Q: What does DFT (PBEsol) give for rocksalt VC (Fm-3m, cubic)?
A: The B_0 is 329 GPa.

As measured, KCrF3 (C2/m) has a = 5.807, b = 5.814, c = 8.587 Å (monoclinic perovskite (I112/m), 10 K, I112/m setting, neutron powder diffraction, on the paper's own axes).
Q: What does DFT (PBE) give for potassium chromium fluoride (KCrF3) (C2/m, monoclinic)?
A: The unit-cell parameter a is 8.016 Å, the lattice constant b is 8.751 Å, the c is 5.900 Å, the ρ is 3.239 g cm⁻³, the mean nearest-neighbour distance is 2.161 Å and the angle between the a and c axes of the conventional cell is 132.8 degrees.

Task: estimate the PET-OMAD-S+D3(BJ) (machine-learned potential) result for ordered In0.5Ga0.5N (P3m1, trigonal) (-1.2% uniaxial strain along [0001]).
Answer: lowest zone-center optical phonon frequency (negative if imaginary) 100.8 1/cm

Task: estimate the DFT (r2SCAN) result for Sc4InN5 (C2/m) (+2% biaxial strain in the (001) plane, other dimensions held).
Answer: mean nearest-neighbour distance 2.252 Å, minimum first-shell distance around In 2.330 Å and maximum distance from In to its first-shell neighbors 2.366 Å

Task: estimate the PBE0@PBE result for ordered K0.5Li0.5TaO3 (R3, rhombohedral).
Answer: calculated minimum direct band gap 5.148 eV

Task: estimate the DFT (PBEsol) result for La2Si2O7 (Cmc21).
Answer: enthalpy of formation -3.17 eV per atom

Task: estimate the MACE-MPA-0 (machine-learned potential) result for D022 NbAl3 (I4/mmm, tetragonal) (+0.75% biaxial strain in the (001) plane).
Answer: volume 15.7 Å^3/atom

Q: What does DFT (r2SCAN) give for ordered Zr2Al0.5In0.5N (P-6m2, hexagonal) (on the lattice of Ti4AlInN2)?
A: The mean nearest-neighbour distance is 2.317 Å and the average nearest-neighbor distance at the 3-coordinate Zr site is 2.153 Å.

Q: What does DFT (PBEsol) give for ordered In0.75Al0.25P (I-42m, tetragonal) (on the lattice of In3AlSe4)?
A: The mean nearest-neighbour distance is 2.660 Å and the average nearest-neighbor distance at the 2-coordinate P site is 2.552 Å.

Task: estimate the DFT (PBE) result for ordered Ta0.5Nb0.5MoCo6 (P-6m2, hexagonal) (+0.5% biaxial strain in the (0001) plane).
Answer: total magnetic moment per atom 0.26 μ_B/atom

Q: What does LDA (VWN) give for intermetallic CoCuAl2 (P4/mmm, tetragonal)?
A: The total magnetic moment per atom is 0.00 μ_B/atom.

Q: What does HSE06@PBE give for potassium lead oxide (K2PbO3) (Cmc2_1, orthorhombic)?
A: The calculated E_gap is 2.65 eV.